Simulation summary

We ran PBE on MgSc2C2 (P-6m2) (+1% biaxial strain in the (0001) plane) and found that its E(ε) − E(0) is 2.072 meV per atom and its mean biaxial stress (tension positive) is 2.250 GPa.

When Ba3PbSn4O12 (Pmm2) is calculated with PBEsol (remark: doubtful), the hole effective mass mh* harmonically averaged over directions is 2.019 m_0.

We ran LDA+SOC on HfSe2 (P63/mmc) (remark: doubtful: it includes the strain energy of another functional's geometry) and found that its heat of formation is -1.14 eV atom⁻¹.

We ran PBE+U on Rb2BaV4O12 (P4/mmm) and found that its net magnetic moment μ is 0.00 Bohr magnetons per atom.

When ordered SnHf0.5Zr0.5O3 (P4/mmm) is calculated with HSE06@PBE, the calculated electronic band gap is 2.75 eV.

We ran SevenNet-0 (machine-learned potential) on SrTe2 (I4/mcm) and found that its Hill-averaged shear modulus GH is 9.06 GPa, its aggregate Young's modulus Y (VRH) is 24.93 GPa, its single-crystal elastic constant C11 is 43.09 GPa, its single-crystal elastic constant C12 is 39.18 GPa, its single-crystal elastic constant C13 is 23.87 GPa and its single-crystal elastic constant C33 is 44.10 GPa.

When ordered Sn0.25Ge0.25Si0.5O2 (Imm2) (+1.2% biaxial strain in the (100) plane) is calculated with PBEsol, the E(ε) − E(0) is 4.916 meV per atom and the mean biaxial stress (tension positive) is 7.180 GPa.

We ran PBE+U on Cs2CrV4O13 (Cm) and found that its a is 11.31 Å, its lattice parameter b is 11.27 Å, its cell length c is 8.385 Å and its angle between the a and c axes of the conventional cell is 132.2 degrees.

We ran EAM (force field) on Fe2Co3Pt3 (P4mm) (remark: without LO-TO splitting) and found that its highest-frequency Γ mode without LO–TO splitting is 284 cm^-1.

We ran r²SCAN on MoP (I4_1md) and found that its density of states N(E) averaged over approximately EF ± 0.2 eV is 0.554 states/eV per atom and its average Fermi velocity is 4.285 10⁵ m/s.

When TiVC2 (R-3m) is calculated with PBE, the density of states N(E) averaged over approximately EF ± 0.2 eV is 0.418 states/eV per atom.

When Sc2CuGeN4 (P-6m2) is calculated with LDA, the calculated electronic band gap is 0.00 eV.

When ordered In0.5Ga0.5Sb (P3m1) is calculated with PBEsol, the B0 is 47 GPa.

When Ga5AlN5Sb (Cm) is calculated with LDA (remark: doubtful: it includes the strain energy of another functional's geometry), the heat of formation is -0.46 eV atom⁻¹.

We ran GFN1-xTB (tight binding) on ordered Ge0.5Si2.5N4 (Pm) (-1.6% biaxial strain in the (001) plane) and found that its cell volume per atom is 11.3 Å^3/atom.

We ran PBEsol on CuPt-ordered GaP0.5As0.5 (R3m) (on the lattice of Al2PAs) (remark: without LO-TO splitting) and found that its highest-frequency Γ mode without LO–TO splitting is 344 cm^-1.

When Cd3S2Te (C2/m) (+0.75% shear strain between [010] and [100]) is calculated with LAK, the density of states N(E) averaged over approximately EF ± 0.4 eV is 0.082 states/eV per atom.

We ran PBE on Zr3TaAl2C2 (P3m1) (-0.75% uniaxial strain along [0001]) and found that its density of states N(E) averaged over approximately EF ± 0.2 eV is 0.364 states/eV per atom, its E(ε) − E(0) is 0.582 meV per atom and its axial stress under uniaxial loading (tensile positive) is -1.443 GPa.

When VFeSi (F-43m) is calculated with PET-OMat-S (machine-learned potential), the Hill-averaged shear modulus GH is 69.40 GPa, the aggregate Young's modulus Y (VRH) is 184.0 GPa, the single-crystal elastic constant C11 is 268.6 GPa, the single-crystal elastic constant C12 is 129.0 GPa, the single-crystal elastic constant C44 is 69.13 GPa and the ν_VRH is 0.325.

When ordered Sc0.5In0.5N (P3m1) (-3% biaxial strain in the (0001) plane) is calculated with PBEsol, the static k value is 12.2.

We ran PET-MAD-S 1.6 (machine-learned potential) on TaMoN2 (Pmm2) and found that its cell volume per atom is 10.4 Å^3/atom.

We ran GFN1-xTB (tight binding) on ordered Ge0.375Si0.625 (Cm) (+1.5% uniaxial strain along [100]) (remark: doubtful: the gap is so narrow that the bands may be inverted) and found that its effective mass of electrons is 0.29 m_0.

We ran PBE+D3(BJ) on HfPtS4 (P2/m) (+0.8% biaxial strain in the (001) plane) and found that its cell volume per atom is 20.1 Å^3/atom.

In the lab, Au (Fm-3m) shows a volume of 16.96 Å³/atom (diffraction). When face-centered cubic Au is calculated with r²SCAN, the cell volume per atom is 17.6 Å^3/atom.

We ran PBEsol on FePdPt2 (I4/mmm) and found that its net magnetic moment μ is 0.97 Bohr magnetons per atom.

In the lab, Mg2Pb (Fm-3m) shows a = 6.836 Å (300 K) and a density of 5.1 g/cm³ (antifluorite). We ran PBEsol on Mg2Pb (Fm-3m) and found that its a is 6.827 Å, its crystal density is 5.339 g cm⁻³ and its average nearest-neighbor distance ⟨dNN⟩ is 2.956 Å.

We ran LDA on AlGe2TaO6 (Fm-3m) and found that its a is 7.601 Å, its crystal density is 6.794 g cm⁻³, its average nearest-neighbor distance ⟨dNN⟩ is 2.027 Å, its shortest Ge–neighbor distance in the first coordination shell is 2.688 Å and its longest Ge bond length in the first coordination shell is 2.688 Å.

We ran HSE06 on LiAlO2 (P63/mmc) and found that its calculated smallest valence-to-conduction band gap at the same k-point is 5.471 eV.

When TiFeO3 (R3c) (+1% biaxial strain in the (0001) plane) is calculated with PBE, the net magnetic moment μ is 0.00 Bohr magnetons per atom.

When ordered Hf0.8Ti0.2N (I4/mmm) (+1% biaxial strain in the (001) plane) is calculated with PBEsol, the density of states N(E) averaged over approximately EF ± 0.2 eV is 0.353 states/eV per atom, the E(ε) − E(0) is 4.416 meV per atom and the mean biaxial stress (tension positive) is 6.451 GPa.

When CsLiCoF4 (P4/mmm) is calculated with r2SCAN+rVV10, the net magnetic moment μ is 0.00 Bohr magnetons per atom.

We ran rev-vdW-DF2 on Sn2SH2 (C2/m) and found that its minimum optical phonon frequency ω_min at the Γ point (imaginary modes negative) is 42.01 cm^-1.